DFT results

Compound & Space group & System & Method & Remark & Volume per atom [Å3/atom] & experimental value \\
\hline
ordered Mg₀.₃₇₅Hg₀.₆₂₅S & R3m, rhombohedral & at 1 GPa & PBEsol & - & 24.0 & - \\
MoTaS₂Se₂ & P-6m2, hexagonal & - & rev-vdW-DF2 & - & 19.9 & - \\
Mg₂RuH₆ & Fm-3m, cubic & - & MS2 & - & 7.9 & - \\
Cu3Au-type Pt₃Sn & - & -2% uniaxial strain along [111] & AM05 & - & 15.9 & unstrained Pt3Sn (Pm-3m): volume 16.00 Å³/atom (diffraction) \\
RhAu₈ & I4/mmm, tetragonal & -1.5% uniaxial strain along [001] & r2SCAN & - & 17.1 & - \\
CsNa₂Bi & Pmmn, orthorhombic & - & PBEsol & - & 39.8 & - \\
SrAuO2 & R-3m & - & LDA & - & 18.7 & - \\
VMoS₂Se₂ & R3m, rhombohedral & -0.8% biaxial strain in the (0001) plane & r2SCAN+D3(BJ) & - & 18.7 & - \\
Ti5Ir3Ga2 & P3m1 & - & r2SCAN & - & 15.5 & - \\
RbYS₂ & R-3m, rhombohedral & - & PET-OMAD-S (machine-learned potential) & - & 26.4 & volume 26.95 Å³/atom (302 K, diffraction) \\
Cu₂SnSeTe₂ & Cmc2₁, orthorhombic & - & SevenNet-0 (machine-learned potential) & - & 27.8 & - \\
BaMn2O8 & P-3m1 & - & r2SCAN+D3(BJ) & - & 16.4 & - \\
NbRu₅Al₄ & P4/mmm, tetragonal & - & PET-OMat-S (machine-learned potential) & - & 14.1 & - \\
Ta₂Ru₄NiRh & P4/mmm, tetragonal & - & r2SCAN & - & 14.1 & - \\
indium tantalate (InTaO₄) & Cmcm, orthorhombic & - & r2SCAN+rVV10 & - & 14.5 & InTaO4 (P2/c): volume 11.98 Å³/atom (diffraction) \\
Sr₄CoAg₃ & R-3m, rhombohedral & - & LDA & not the ground state & 24.2 & - \\
HgSb₂SeSCl₂ & Cm, monoclinic & -1% biaxial strain in the (100) plane & PET-OMat-S (machine-learned potential) & doubtful: it relaxed to a cell whose proportions differ from the given one's by over 8% & 31.2 & - \\
Y₅Ge₃ & P6₃/mcm, hexagonal & at 6 GPa & r2SCAN & - & 23.4 & - \\
Cu2ZnSnS4 & Pmn21 & - & HSE06 & - & 20.2 & Cu2ZnSnS4 (I-4): volume 20.02 Å³/atom (293 K, diffraction) \\
Cr3Ni & Pm-3n & +1% biaxial strain in the (001) plane & PET-OMat-S (machine-learned potential) & - & 11.5 & - \\
TiMo4Al & C2/m & +0.75% uniaxial strain along [001] & PBEsol & - & 15.3 & - \\
TiNbN2 & P4/mmm & - & mBEEF & - & 10.0 & - \\
ordered GaAs₀.₇₅Sb₀.₂₅ & R3m, rhombohedral & - & GFN1-xTB (tight binding) & - & 25.3 & - \\
ZrNbN & P4/nmm, tetragonal & - & vdW-DF-cx & - & 14.2 & - \\